DFT results

With DFT (r2SCAN), we obtain for HfNi$_{4}$B [#191] a formation energy of -0.44 eV/atom. Calculations on BaCdO$_{2}$ [#62] with hybrid DFT (HSE06) yield a formation energy of -1.84 eV/atom. Calculations on K$_{2}$O$_{2}$ (potassium peroxide) [#142] with DFT (PBE) yield a formation energy of -1.04 eV/atom. In the lab, K2O2 (Cmce) shows a formation enthalpy of -494.1 kJ/mol (298.15 K). Calculations on LaMnGa3 [I-4m2] with DFT (r2SCAN) yield a formation energy of -0.58 eV/atom. With r2SCAN+rVV10, we obtain for Ba$_{2}$SiTe$_{4}$ [#11] a formation energy of -1.28 eV/atom. With r2SCAN+U, we obtain for MnO [P3] a formation energy of -1.91 eV/atom. In the lab, MnO (Fm-3m) shows a formation enthalpy of -385.2 kJ/mol (powder, tabulated thermochemical value). With DFT (r2SCAN), we obtain for LiSrVO$_{4}$ (lithium strontium vanadate) [#82] a formation energy of -2.87 eV/atom. Calculations on K$_{2}$TeI$_{6}$ (potassium hexaiodotellurate) [#14] with r2SCAN+rVV10 yield a formation energy of -0.86 eV/atom. Calculations on K3Au3Sb2 [R-3m] with r2SCAN+rVV10 yield a formation energy of -0.51 eV/atom. With r2SCAN+rVV10, we obtain for LiScCrF$_{6}$ [#13] a formation energy of -3.50 eV/atom. With DFT (r2SCAN), we obtain for Tl$_{3}$AlF$_{6}$ (thallium hexafluoroaluminate) [#12] a formation energy of -2.73 eV/atom. With r2SCAN+U, we obtain for Li$_{4}$MnSn$_{2}$O$_{7}$ [#15] a formation energy of -2.09 eV/atom. Calculations on LiPdCuAu [#129] (no spin) with DFT (r2SCAN) yield a formation energy of -0.31 eV/atom. With r2SCAN+rVV10, we obtain for Cs2BeSiO4 [Cm] a formation energy of -2.64 eV/atom. Calculations on ErAl$_{3}$C$_{3}$ [#62] with DFT (r2SCAN) yield a formation energy of -0.47 eV/atom. With r2SCAN+rVV10, we obtain for LiTlO [R-3m] a formation energy of -1.32 eV/atom.